First-principles data

orthorhombic GeS (space group Imm2)
functional: r2SCAN+D4
density: 3.30 g/cm³
energy above competing phases: 59 meV/atom
experimental value: GeS (amorphous): density = 3.31 g/cm³ (freshly precipitated powder)

TlPbI3 (space group Cmcm)
functional: r2SCAN+rVV10
density-of-states mass of the electrons: 0.50 mₑ
electron mass in the lightest direction: 0.19 mₑ
electron mass in the heaviest direction: 1.40 mₑ
electrons' distance to the next band at their edge: 0.28 eV
density-of-states mass of the holes: 1.44 mₑ
hole mass in the lightest direction: 0.62 mₑ

HgMnS2 (space group P-4m2)
functional: r2SCAN+rVV10, averaged at 300 K
mean hole mass: 2.71 mₑ

perovskite BaHfS₃
functional: HSE
theoretical band gap: 1.67 eV

orthorhombic Hg₂TeO₃ (space group Pma2)
functional: r2SCAN+rVV10
theoretical least direct gap: 2.65 eV

orthorhombic HfSnS₃ (space group Pnma)
functional: DD-r2SCANH with spin-orbit coupling
theoretical band gap: 1.89 eV

HfO(ClO2)2 (space group C222)
functional: HSE06, on the structure from r2SCAN
electronic permittivity in HSE06: 2.84

trigonal CsCuMgTe₂ (space group P3m1)
functional: r2SCAN+rVV10
theoretical band gap: 1.13 eV

BaCd2Bi2 (space group I4/mmm)
functional: r2SCAN+rVV10
formation energy: -0.53 eV per atom

orthorhombic Fe₃Ni₂B₄ (space group Immm)
functional: r²SCAN
largest atomic moment: 2.47 μB
magnetisation: 0.00 T
size of the spin polarisation at Fermi level: 0.0 %
lead of parallel spins over the best other order: -18 meV per magnetic atom

orthorhombic Rb₂TiO₃ (space group Cmcm)
functional: r²SCAN
volume: 20.9 Å³ per atom

monoclinic CaTaO₃(OH) (space group Pc)
functional: HSE
theoretical least direct gap: 4.66 eV
theoretical band gap with spin-orbit coupling: 4.63 eV

rhombohedral K₄BeSb₂ (space group R3̄m)
functional: r²SCAN
density: 2.39 g/cm³
energy above competing phases: -13 meV/atom
cohesive energy: 2.26 eV/atom

tetragonal KNbO₂F (space group P4/mmm)
functional: r2SCAN+rVV10
width of the clear window above the lowest plasmon: 1.78 eV
width of the hyperbolic range of photon energy: 0.97 eV
chroma C*: 81
lightness L*: 59
redness a*: 36
yellowness b*: 73

trigonal RbNa(BF₄)₂ (space group P3̄)
functional: r²SCAN
electronic permittivity: 1.71
lowest optical vibration: 62 cm⁻¹
highest vibration at Γ, with the longitudinal shift: 1148 cm⁻¹
polar coupling factor 1/ε∞ − 1/ε0: 0.312

tetragonal BaPb₂BrF₅ (space group P4/nmm)
functional: r²SCAN
volume: 19.2 Å³ per atom

tetragonal Pt₂Zn₂SnSb (space group P4̄m2)
functional: r2SCAN+rVV10
net magnetic moment: 0.00 μB per atom

tetragonal CaMoTeO₆ (space group P4̄2₁m), compare: mixture
functional: LDA
volume in LDA: 13.35 Å³ per atom
formation energy in LDA: -2.277 eV per atom

tetragonal YCuOSe (space group P4/nmm)
functional: HSE06+D3
theoretical band gap: 2.66 eV
experimental value: optical gap = 2.58 eV (polycrystal, bulk)

rhombohedral Sr₂BiSbO₆ (space group R3̄)
functional: a calculation of effective masses (r2SCAN on HSE06's structure, without spin-orbit coupling)
hole mass in the lightest direction: 1.16 mₑ
hole mass in the heaviest direction: 1.18 mₑ
holes' distance to the next band at their edge: 1.25 eV
electrons' least distance to the next band, among the states near their edge: 1.57 eV
holes' least distance to the next band, among the states near their edge: 1.18 eV

trigonal Sc₂Zr₂MoTc₇ (space group P3m1)
functional: r²SCAN
net magnetic moment: 0.00 μB per atom

orthorhombic CdThSe₃ (space group Cmcm)
functional: r²SCAN
net magnetic moment: 0.00 μB per atom

Li3AlAs2 (space group Ibam)
functional: r²SCAN
density: 3.07 g/cm³
energy above competing phases: -6 meV/atom
cohesive energy: 3.11 eV/atom
experimental value: Li3AlAs2 (orthorhombic CaF2 superstructure, Ibca): density = 2.99 g/cm³ (pycnometry)

orthorhombic Na₄TlSe (space group Cmcm), nonmagnetic calculation
functional: r2SCAN+rVV10
density: 3.92 g/cm³
cohesive energy: 2.25 eV/atom
states at Fermi level: 0.126 per eV per atom

cubic Li₂MgGa (space group F4̄3m)
functional: GGA-PBE
theoretical band gap: 0.00 eV

SrZrP2 (space group R-3m)
functional: r2SCAN+rVV10
density: 4.37 g/cm³
energy above competing phases: -27 meV/atom
cohesive energy: 5.20 eV/atom
states at Fermi level: 0.10 per eV per atom

LiBa2OsO6 (space group Fm-3m)
functional: r²SCAN
net magnetic moment: 0.10 μB per atom

Hf3Tc3BeGe2 (space group P-62m)
functional: r2SCAN with the coupling to phonons
Sommerfeld coefficient γ in r2SCAN: 18.61 mJ/(mol K²)

tetragonal CuTlIn₂Ga (space group P4/nmm), nonmagnetic calculation
functional: r²SCAN
volume: 23.0 Å³ per atom

Bi4O7 (space group P212121), no spin
functional: r2SCAN+rVV10
volume: 15.2 Å³ per atom
experimental value: Bi4O7 (P-1): volume = 15.47 Å³/atom (diffraction)

triclinic Ga₄P₄Se₃S₁₃ (space group P1)
functional: r2SCAN+rVV10, averaged at 300 K
mean hole mass: 1.80 mₑ

AlSbI5 (space group C2)
functional: r2SCAN+rVV10
density: 4.27 g/cm³
energy above competing phases: 29 meV/atom
cohesive energy: 2.50 eV/atom